DFT results

Experiment gives unstrained WSe2 (P63/mmc) a band gap of 1.2 eV (indirect). Within GW (G0W0@PBE), 2H-WSe2 [P63/mmc] (-3.6% strain applied along the [0001] axis) (remark: doubtful) is found to have a theoretical bandgap of 1.2 eV.
BaPbTiSnO6 [F-43m] (+2.4% uniaxial strain along [001], other dimensions held) was studied in HSEsol, where its theoretical bandgap equals 4.0 eV.
Within PBE0@PBE, SnGeSi2O8 [Pm] (+2.4% uniaxial strain along [001], other dimensions held) is found to have a theoretical bandgap of 4.7 eV.
BAlN2 [P3m1] was studied in DFT (PBE), where its theoretical bandgap equals 4.1 eV.
As measured, unstrained FeSi (B20, P213) has a band gap of 0.06 eV (approximate value). Within DFT (r2SCAN), B20 FeSi (+1% (111) biaxial strain) is found to have a theoretical bandgap of 0.3 eV.
When unstrained PbS0.5Se0.5 (alloy, Fm-3m) is measured, the band gap is 0.33 eV (300 K). Within WC, ordered PbS0.5Se0.5 [P4/nmm] (under biaxial strain of +1.5% in the (001) plane, other dimensions fixed) (remark: doubtful: the result may owe much to the strain of another method's geometry) is found to have a theoretical bandgap of 0.4 eV.
Experiment gives AlP (F-43m) a band gap of 2.45 eV (zincblende, 298 K, indirect). Within PBE+D3, zinc-blende AlP is found to have a theoretical bandgap of 1.6 eV.
Experimentally, unstrained PbCl2 (orthorhombic, Pnma) has a band gap of 4.86 eV (5 K, from n=1 and n=2 excitons, assumed hydrogenic, exciton series). Within DFT (PBE), orthorhombic PbCl2 (+0.75% (010) biaxial strain) is found to have a theoretical bandgap of 3.7 eV.
Within HSE06@PBE, Li2TaNbO6 [C2] (+0.5% strain applied along the [001] axis) is found to have a theoretical bandgap of 5.8 eV.
In the lab, W0.5Mo0.5S2 (alloy, P63/mmc) shows a band gap of 1.4 eV (photoluminescence at ambient conditions). Within rVV10, ordered W0.5Mo0.5S2 [P-6m2] is found to have a theoretical bandgap of 0.9 eV.
In experiments on In0.25Ga0.75N (alloy, wurtzite, P63mc), the band gap is 2.71 eV (film, spectroscopic ellipsometry). Within rSCAN, ordered In0.25Ga0.75N [P3m1] is found to have a theoretical bandgap of 1.1 eV.
BaIn2 [P4/nmm] was studied in hybrid DFT (HSE06), where its theoretical bandgap equals 0.0 eV.